Within r2SCAN, L12 Pd3Mn is found to have a volume of 14.9 Å³ per atom. When Pd3Mn (I4/mmm) is measured, the volume is 14.83 Å³/atom (diffraction). alpha-sodium aluminate was studied in PBE, where its lowest ω_opt(Γ) (< 0 if imaginary) equals 189.5 cm⁻¹, its orientationally averaged electronic relative permittivity εr,∞ equals 2.972, its direction-averaged n(0) equals 1.724 and its Δn (ne − no) equals -0.065. In experiments on NaAlO2 (Pna21), the refractive index is 1.566 (at 589 nm). TiSi3C4 in P-4m2 was studied in PBE0, where its calculated VBM–CBM gap equals 2.61 eV. Within PBE+D3, Cd2SSe in P4/mmm is found to have a volume of 21.6 Å³ per atom. Within r2SCAN, Cu3Al in P63/mmc is found to have a volume of 12.1 Å³ per atom. PbSi3 in P-4m2 was studied in r2SCAN, where its volume equals 24.6 Å³ per atom. α-tin monoxide in P4/nmm (+1.2% biaxial strain in the (001) plane) was studied in PBE+D3(BJ), where its volume equals 17.8 Å³ per atom. Experimentally, unstrained SnO (P4/nmm) has a volume of 17.46 Å³/atom (diffraction). Within PBE, Zn8S7Se in P3m1 is found to have a calculated Eg (direct) of 1.680 eV. CaHgOS in P63mc was studied in mBJ, where its calculated VBM–CBM gap equals 2.06 eV. TeMo3O12 in Pm was studied in rVV10 (remark: doubtful), where its N(E) within ~0.4 eV of EF equals 0.108 states/eV per atom. B2 ruthenium aluminide in Pm-3m was studied in PBEsol, where its C44 equals 138.2 GPa. RuBi2FeO6 in C2/m was studied in PBEsol, where its average of the 6 shortest interatomic distances from the Ru site equals 1.966 Å. Within PBE0@PBE, Y8O8STe3 in P4/mmm (at 4 GPa) is found to have a calculated Eg (direct) of 3.425 eV. Cu3Au-type Ag3Au was studied in WC, where its K0 equals 131 GPa. MgHgSeTe in Pmm2 (on the lattice of MgMnSeTe) was studied in MS2, where its harmonic average of the effective mass of holes over crystal directions equals 0.216 m0. Within r2SCAN, SnGeSi2O8 in Pm (-2.25% biaxial strain in the (100) plane, other dimensions held) is found to have a mean distance to the closest neighbouring atom of 1.804 Å, a minimum first-shell coordination distance d_min of Sn of 1.964 Å and a maximum first-shell Sn–neighbour separation r_max of 2.035 Å.